Computed values

According to DFT (r2SCAN), Sn₂CGe [P-4m2, No. 115] has a bulk modulus K of 80 GPa. According to DFT (PBEsol), the Rh-Ni-Al compound RhNiAl₂ [C2/m, No. 12] has a bulk modulus K of 171 GPa. According to SevenNet-0 (machine-learned potential), the Rh-Ni-Cu-Al compound RhNi₃CuAl₅ [P4mm, No. 99] has a bulk modulus K of 157 GPa. At the PET-OMat-S (machine-learned potential) level, elemental tin [Fm-3m, No. 225] shows a bulk modulus K of 46 GPa. In experiments on Sn (β, I41/amd), the bulk modulus is 58.2 GPa (293 K). At the vdW-DF level, elemental antimony [R-3m, No. 166] shows a bulk modulus K of 46 GPa. Experiment gives Sb (trigonal, R-3m) a bulk modulus of 42 GPa. According to SevenNet-0 (machine-learned potential), Al₃As₂Sb [I-4m2, No. 119] has a bulk modulus K of 60 GPa. According to DFT-LDA, B20 NiSi [P213] has a bulk modulus K of 218 GPa. As measured, it has a bulk modulus of 161 GPa (powder, diamond anvil cell XRD at room temperature). According to SevenNet-l3i5 (machine-learned potential), the vanadium tantalum carbide VTaC₂ [P-6m2, No. 187] has a bulk modulus K of 241 GPa.